{"compound": "omeiite (OsAs2)", "method": "SCAN", "length of lattice vector a [Å]": 5.395, "b [Å]": 6.178, "lattice parameter c [Å]": 3.020, "experiment": "a = 5.412, b = 6.19, c = 3.013 Å (on the paper's own axes)"}
{"compound": "cubic uranium(IV) oxide", "method": "revPBE", "length of lattice vector a [Å]": 5.450, "experiment": "a = 5.468 Å (powder, X-ray diffraction)"}
{"compound": "NASICON-type RbTi2(PO4)3", "method": "r2SCAN+D3", "length of lattice vector a [Å]": 8.306, "lattice parameter c [Å]": 23.634, "experiment": "a = 8.29, c = 23.53 Å (295 K, diffraction)"}
{"compound": "FeSO4", "space_group": "Pnma", "method": "r2SCAN+U", "length of lattice vector a [Å]": 8.752, "b [Å]": 6.800, "lattice parameter c [Å]": 4.808, "experiment": "a = 8.704, b = 6.801, c = 4.787 Å (293 K, diffraction, on the paper's own axes)"}
{"compound": "1T-tin(IV) sulfide", "method": "RPBE", "remark": "it relaxed far from the starting structure", "length of lattice vector a [Å]": 3.739, "lattice parameter c [Å]": 7.831, "experiment": "a = 3.65, c = 5.89 Å (CdI2 type)"}
{"compound": "TaPt3", "space_group": "P2_1/m", "method": "BLYP", "length of lattice vector a [Å]": 5.012, "b [Å]": 5.691, "lattice parameter c [Å]": 9.549, "angle β between lattice vectors a and c [degrees]": 100.60}
{"compound": "Ni3Sn4", "space_group": "C2/m", "method": "vdW-DF-cx", "length of lattice vector a [Å]": 12.136, "b [Å]": 4.041, "lattice parameter c [Å]": 5.207, "angle β between lattice vectors a and c [degrees]": 105.26, "experiment": "a = 12.214, b = 4.06, c = 5.219 Å (diffraction, on the paper's own axes)"}
{"compound": "cubic silver(I) phosphate", "method": "DFT-HSE06", "length of lattice vector a [Å]": 6.067, "experiment": "a = 6.004 Å (diffraction structure determination)"}
{"compound": "calcium aluminum silicon nitride (CaAlSiN3)", "space_group": "Cc", "method": "DFT-r2SCAN", "length of lattice vector a [Å]": 9.845, "b [Å]": 5.646, "lattice parameter c [Å]": 5.037, "angle β between lattice vectors a and c [degrees]": 90.13}
{"compound": "layered LiVO2", "method": "DFT-PBEsol", "length of lattice vector a [Å]": 2.803, "lattice parameter c [Å]": 14.770, "experiment": "a = 2.841, c = 14.75 Å (layered)"}
{"compound": "K3CdB5O10", "space_group": "P2_1/c", "method": "revPBE+D3", "length of lattice vector a [Å]": 7.616, "b [Å]": 19.230, "lattice parameter c [Å]": 8.429, "angle β between lattice vectors a and c [degrees]": 119.79}
{"compound": "MgCu2-type lanthanum dialuminide", "method": "optB88-vdW", "length of lattice vector a [Å]": 8.140, "experiment": "a = 8.16 Å (C15 (Cu2Mg type))"}
{"compound": "Ce7Ni3", "space_group": "P6_3mc", "method": "DFT-HSE06", "length of lattice vector a [Å]": 9.942, "lattice parameter c [Å]": 6.479}
{"compound": "NiSO4·H2O", "space_group": "C2/c", "method": "revPBE", "length of lattice vector a [Å]": 6.850, "b [Å]": 7.932, "lattice parameter c [Å]": 7.618, "angle β between lattice vectors a and c [degrees]": 115.50, "experiment": "a = 6.829, b = 7.605, c = 7.463 Å (monoclinic kieserite type (alpha), single crystal, 293 K, C2/c setting, single-crystal XRD, on the paper's own axes)"}
{"compound": "A15 Cr3Ga", "space_group": "Pm-3n", "method": "DFT-PBEsol", "length of lattice vector a [Å]": 4.535, "experiment": "a = 4.652 Å"}
{"compound": "thallium gallium ditelluride (TlGaTe2)", "space_group": "I4/mcm", "method": "rVV10", "length of lattice vector a [Å]": 8.606, "lattice parameter c [Å]": 6.977, "experiment": "a = 8.429 Å"}
{"compound": "strontium metagermanate (SrGeO3)", "space_group": "Pm-3m", "method": "B3LYP", "length of lattice vector a [Å]": 3.835}
{"compound": "Sc5Ga3", "space_group": "P6_3/mcm", "method": "AM05", "length of lattice vector a [Å]": 8.026, "lattice parameter c [Å]": 5.851, "experiment": "a = 8.067, c = 6.036 Å (Si3Mn5 type)"}
{"compound": "zirconium silicon sulfide (ZrSiS)", "space_group": "P4/nmm", "method": "revTPSS", "length of lattice vector a [Å]": 3.536, "lattice parameter c [Å]": 8.090, "experiment": "a = 3.544 Å (tetragonal)"}
{"compound": "Nb5Ga3", "space_group": "I4/mcm", "method": "DFT-HSE06", "length of lattice vector a [Å]": 10.298, "lattice parameter c [Å]": 5.043, "experiment": "a = 10.32, c = 5.06 Å (W5Si3 type)"}
{"compound": "NaIn(TeO3)2", "space_group": "Pbca", "method": "PBE+D3", "length of lattice vector a [Å]": 8.192, "b [Å]": 13.693, "lattice parameter c [Å]": 10.760, "experiment": "a = 8.265, b = 13.568, c = 10.673 Å (298 K, diffraction, on the paper's own axes)"}
{"compound": "dinickel boride (Ni2B)", "space_group": "I4/mcm", "method": "HSEsol", "length of lattice vector a [Å]": 4.860, "lattice parameter c [Å]": 4.214, "experiment": "a = 4.991, c = 4.247 Å (XRD)"}
{"compound": "cesium tetrachlorocuprate(II) (Cs2CuCl4)", "space_group": "Pnma", "method": "r2SCANh", "length of lattice vector a [Å]": 9.832, "b [Å]": 7.632, "lattice parameter c [Å]": 12.358, "experiment": "a = 9.76, b = 7.609, c = 12.397 Å (diffraction, on the paper's own axes)"}
{"compound": "spinel magnesium chromite", "method": "r2SCAN+U", "length of lattice vector a [Å]": 8.346, "experiment": "a = 8.319 Å (cubic spinel, powder, 300 K, X-ray diffraction)"}